First-principles data

According to PET-OMAD-S (machine-learned potential), tetragonal PbI2 (lead iodide) (space group P42/mnm) has a volume of 44.8 Å³/atom. In experiments on PbI2 (R-3m), the volume is 41.84 Å³/atom (diffraction).
At the PBEsol level, trigonal intermetallic Pt2AuCuAl12 (space group P3m1) (20 GPa) shows a volume of 14.1 Å³/atom.
At the PBE level, rhombohedral CrFe11Si4 (chromium iron silicide) (space group R-3m) shows a volume of 10.9 Å³/atom.
At the PET-OMat-S (machine-learned potential) level, tetragonal La2CoO4 (space group I4/mmm) (+1% uniaxial strain along [100]) shows a volume of 13.8 Å³/atom. When unstrained La2CoO4 (Cmce) is measured, the volume is 13.50 Å³/atom (diffraction).
At the PBE level, tetragonal intermetallic AuSn2 (space group I4/mmm) (under biaxial strain of -1.2% in the (001) plane) shows a volume of 24.5 Å³/atom. In experiments on unstrained AuSn2 (Pbca), the volume is 23.88 Å³/atom (diffraction).
At the PBE+D3(BJ) level, 2H-TaS2 (6 GPa) shows a volume of 17.3 Å³/atom. In experiments on TaS2 (P63/mmc) at ambient pressure, the volume is 19.18 Å³/atom (diffraction).
According to PBEsol, TaNbCr4 (space group F-43m) (-1% biaxial strain in the (001) plane) has a volume of 13.3 Å³/atom.
At the MEAM (force field) level, tetragonal intermetallic NiFe2 (space group I4/mmm) shows a volume of 11.6 Å³/atom.